DFT results

orthorhombic BiNbO6Pb2 (Pmm2) was studied in SevenNet-0 (machine-learned potential) (remark: without LO-TO splitting), where its top zone-centre optical mode equals 798 cm-1.

monoclinic ordered Li0.25Na1.75O (C2/m) was studied in MACE-MPA-0 (machine-learned potential) (remark: without LO-TO splitting), where its top zone-centre optical mode equals 754 cm-1.

Ti2V3MoN6 (P3m1) was studied in GFN1-xTB (tight binding) (remark: doubtful: it relaxed to a cell whose proportions differ from the given one's by over 8%; without LO-TO splitting), where its top zone-centre optical mode equals 517 cm-1.

tetragonal LaMg2O2P (I4/mmm) was studied in SevenNet-l3i5 (machine-learned potential) (remark: without LO-TO splitting), where its top zone-centre optical mode equals 390 cm-1.

Hf3Cr3CN5 (P3m1) was studied in PET-OMat-S (machine-learned potential) (remark: without LO-TO splitting), where its top zone-centre optical mode equals 612 cm-1.

InAs (Pa-3) was studied in DFT-PBEsol (remark: without LO-TO splitting), where its top zone-centre optical mode equals 214 cm-1. Experiment gives InAs (F-43m) a highest zone-centre phonon of 221.8 cm⁻¹ (polycrystal, 295 K, micro-Raman).

δ′-NNb (P63/mmc) was studied in PET-OMAD-S (machine-learned potential) (remark: without LO-TO splitting), where its top zone-centre optical mode equals 658 cm-1.

Al2PAs (R3m) was studied in PET-OMAD-S (machine-learned potential) (remark: without LO-TO splitting), where its top zone-centre optical mode equals 412 cm-1.